Task: estimate the r²SCAN result for TiVO3 in R3c (biaxially strained by -1% in the (10-10) plane).
Answer: length of lattice vector c 13.90 Å, mass per unit volume 4.793 g/cm^3, mean nearest-neighbour distance 1.946 Å, minimum distance from O to its nearest neighbors 1.924 Å, longest center-to-vertex distance in the O coordination polyhedron 2.105 Å and εzz (z normal to the (10-10) plane) 1.028 %

Task: estimate the PBEsol result for Y2InGaO6 in P-6m2 (at 16 GPa).
Answer: theoretical bandgap energy 2.79 eV

Q: What does PBEsol give for TaSiC2 in P63mc?
A: The electronic density of states near the Fermi level (within about 0.2 eV) is 0.354 states/eV per atom.

Task: estimate the PET-MAD-S 1.6 (machine-learned potential) result for HfPtSi2 in Pmmm (remark: doubtful).
Answer: V/N 15.4 Å3/atom

Task: estimate the PBEsol result for Fe3Co4Ni in Amm2.
Answer: net magnetic moment μ 1.78 μB/atom

Task: estimate the PBE+D3(BJ) result for In2SeS in P3m1 (under 6 GPa).
Answer: theoretical Eg (direct) 0.832 eV

Task: estimate the PBE result for gamma-titanium aluminide (under 1.5 GPa).
Answer: electronic density of states near the Fermi level (within about 0.2 eV) 0.908 states/eV per atom, average Fermi velocity 3.664 10⁵ m/s, direction-averaged Drude plasma frequency 4.847 eV, intraband plasma energy for polarisation parallel to the basal plane 5.012 eV, c-axis Drude plasma frequency 4.500 eV and ρ × λ (directional average) 8.839 10⁻¹⁶ Ω m²

Q: What does vdW-DF2 give for ZrPtS4 in P2/m?
A: The average electron effective mass is 0.45 m_0.

Q: What does GLLB-SC give for SnGeSeTe in Pmn21 (+1.5% uniaxial strain along [100])?
A: The theoretical Eg (direct) is 0.816 eV.

Q: What does PBEsol give for lutetium oxybromide (LuOBr) in P4/nmm?
A: The C33 is 13.16 GPa and the C44 is 8.20 GPa.

Q: What does PBE give for SnGeO4 in Pmn21 ((010)-plane biaxial strain: +2%, cell clamped out of plane)?
A: The mean nearest-neighbour distance is 1.985 Å, the minimum distance from Ge to its nearest neighbors is 1.931 Å and the longest center-to-vertex distance in the Ge coordination polyhedron is 2.018 Å.

Q: What does PBE give for Hf3Zr2TiN6 in C2/m?
A: The theoretical bandgap energy is 0.00 eV.

Q: What does MACE-MPA-0 (machine-learned potential) give for Co2PtSi6 in P-3m1?
A: The VRH shear modulus G is 48.85 GPa, the Hill-averaged Young's modulus is 133.9 GPa, the C11 is 245.6 GPa, the C12 is 130.0 GPa, the C13 is 137.0 GPa and the C33 is 259.2 GPa.

As measured, FeO (Fm-3m) has a formation enthalpy of -272 kJ/mol (wüstite, 298.15 K, actual composition about Fe0.95O).
Q: What does r²SCAN give for rock-salt ferrous oxide?
A: The heat of formation is -1.27 eV per atom.

Task: estimate the HSE06@PBE result for cubic BaCl2 in Fm-3m (+1.5% uniaxial strain along [001], other dimensions held).
Answer: theoretical bandgap energy 6.65 eV

Q: What does MACE-MPA-0 (machine-learned potential) give for ZrVC2 in P4/mmm?
A: The VRH shear modulus G is 151.6 GPa, the Hill-averaged Young's modulus is 376.9 GPa, the C11 is 430.9 GPa, the C12 is 190.7 GPa, the C13 is 100.6 GPa and the C33 is 552.9 GPa.

Q: What does r²SCAN give for Co4GeSn in P-6m2?
A: The net magnetic moment μ is 0.75 μB/atom.

Task: estimate the PBEsol result for LiY3S3TeSe in P-6.
Answer: V/N 35.5 Å3/atom

Q: What does PBE0@PBE give for BPO4 in C2?
A: The theoretical bandgap energy is 6.73 eV.

Q: What does PBEsol give for LaLuAl2O6 in Imm2 (biaxially strained by -0.5% in the (100) plane)?
A: The V/N is 10.3 Å3/atom.

Task: estimate the PBEsol result for Al2InGa3As6 in P31m (biaxially strained by -0.8% in the (0001) plane).
Answer: average electron effective mass 0.05 m_0

Q: What does LDA give for Tl2PbSnICl5 in Pmmm?
A: The average electron effective mass is 0.20 m_0.

Q: What does PBE give for Li2VNbO6 in P4/m (cell parameters taken from Li2TaNbO6) (remark: doubtful)?
A: The directionally averaged hole effective mass (harmonic mean) is 1.850 m_0.

Task: estimate the PBEsol result for K2CoNiF6 in P4/mmm (remark: doubtful: a missing or small moment may come from starting with too little spin, or none).
Answer: electronic density of states near the Fermi level (within about 0.2 eV) 0.492 states/eV per atom

Task: estimate the PBE result for SnSiO4 in P21/c.
Answer: heat of formation -2.03 eV per atom

Experimentally, AgBr (Fm-3m) at ambient pressure has a volume of 24.04 Å³/atom (diffraction).
Task: estimate the r²SCAN result for rock-salt silver(I) bromide in Fm-3m (under 1.5 GPa).
Answer: V/N 23.5 Å3/atom

Task: estimate the PET-OMat-S (machine-learned potential) result for In2GaSb3 in Imm2 (on the lattice of In2AlSb3).
Answer: VRH shear modulus G 19.37 GPa, Hill-averaged Young's modulus 49.59 GPa, ν_VRH 0.280, polycrystalline P-wave velocity 3.437 km s⁻¹, polycrystalline transverse sound velocity 1.899 km s⁻¹ and Debye temperature (elastic) 194.0 K

Task: estimate the PBE result for InGaAlN3 in P3m1 (+2.25% biaxial strain in the (0001) plane).
Answer: directionally averaged hole effective mass (harmonic mean) 0.523 m_0

Q: What does PBE give for TiCoAgAl in P4mm?
A: The theoretical bandgap energy is 0.00 eV.

Q: What does PBE+U give for Cs3Fe2F7 in I4/mmm?
A: The heat of formation is -2.80 eV per atom.

Q: What does r²SCAN give for SnSi2Ge3 in I-4m2 (+3.6% shear strain between [100] and [001])?
A: The theoretical bandgap energy is 0.16 eV.

Q: What does PBEsol give for CsRbPb2Cl6 in P4/mmm?
A: The heat of formation is -1.52 eV per atom.